Simulation summary

MgSnO3 (space group R3m), -2% biaxial strain in the (0001) plane
functional: rev-vdW-DF2
remark: without LO-TO splitting
maximum zone-center phonon frequency (no LO-TO splitting): 764 cm^-1

FePdNi (space group Imm2), -2% uniaxial strain along [010]
functional: GGA-PBEsol
mean atomic volume: 12.2 Å³/atom

HgS (space group P3221)
functional: HSE
calculated bandgap energy: 2.80 eV
expt.: band gap = 2.0 eV

breathing pyrochlore CuInCr<sub>4</sub>S<sub>8</sub>
functional: GGA-PBE
D<sub>calc</sub>: 4.121 g/cm3
average nearest-neighbor distance: 2.395 Å
cell length a: 10.12 Å
avg. NN distance at the In site (4 neighbors): 2.461 Å
expt.: a = 10.06 Å (A-site ordered cubic spinel, 300 K, synchrotron powder XRD)

Ir<sub>4</sub>InAlB<sub>4</sub> (space group C2/m, #12)
functional: PET-MAD-S 1.6 (machine-learned potential)
remark: doubtful: it relaxed to a cell whose proportions differ from the given one's by over 8%
formation energy: -0.36 eV/atom

InTe (space group C2/m)
functional: PBEsol+D3
mean atomic volume: 29.3 Å³/atom
expt.: InTe (Fm-3m): volume = 29.22 Å³/atom (diffraction)

gallium(III) nitride (space group Fmm2, #42), at 1.5 GPa
functional: optB88-vdW
mean atomic volume: 13.5 Å³/atom
expt.: GaN (P63mc) at ambient pressure: volume = 11.52 Å³/atom (diffraction)

Ta<sub>3</sub>SnS<sub>8</sub>, two-dimensional structure
functional: GGA-PBEsol
average nearest-neighbor distance: 2.471 Å
thickness d from the bottommost to the topmost atom: 2.897 Å
cell length a: 7.060 Å
avg. NN distance at the Ta site (6 neighbors): 2.468 Å

ScInGa<sub>2</sub>O<sub>6</sub> (space group R3, #146)
functional: GGA-PBE
electron effective mass: 0.29 m0

LiCu2 (space group P6/mmm)
functional: GGA-PBEsol
bulk resistivity × MFP, basal plane: 9.059 10⁻¹⁶ Ω m²
ρ<sub>0</sub> × λ (∥ c): 6.937 10⁻¹⁶ Ω m²

SnBi<sub>2</sub>P<sub>2</sub>I<sub>2</sub> (space group R3m, #160)
functional: PBE+D3(BJ)
formation energy: -0.09 eV/atom

ZnGa<sub>2</sub>GeO<sub>6</sub> (space group I4/m, #87)
functional: MACE-MPA-0 (machine-learned potential)
lowest zone-center optical phonon frequency (negative if imaginary): -325.1 cm^-1